Simulation summary

alpha-Sn (Fd-3m, no. 227) by LDA -> atomic volume 33.7 Å^3/atom; vs experiment: volume 34.19 Å³/atom (diffraction)
AlB5N6 (Cm), +0.8% biaxial strain in the (001) plane by MACE-MPA-0 (machine-learned potential) -> atomic volume 6.7 Å^3/atom